Benchmark for cristobalite-type BPO4

Bulk modulus
- experiment: 56 GPa (powder, high-pressure X-ray diffraction)
- calculated, GGA-PBEsol: 56.19 GPa
- calculated, PET-MAD-S 1.6 (machine-learned potential): 58.3 GPa
- calculated, r2SCAN+rVV10: 67 GPa
- calculated, r2SCAN meta-GGA: 64 GPa
- calculated, PBE+D3(BJ): 67.6 GPa
- calculated, PET-OMAD-S (machine-learned potential): 55.43 GPa
- calculated, MACE-MPA-0 (machine-learned potential): 56.13 GPa
- calculated, PET-OMat-S (machine-learned potential): 60.24 GPa
- calculated, DFT-LDA: 61.99 GPa
- calculated, GGA-PBE: 58.11 GPa
- calculated, AFQMC on the volume (with the RPA's size correction): 62.7 GPa
- calculated, BLYP: 58.97 GPa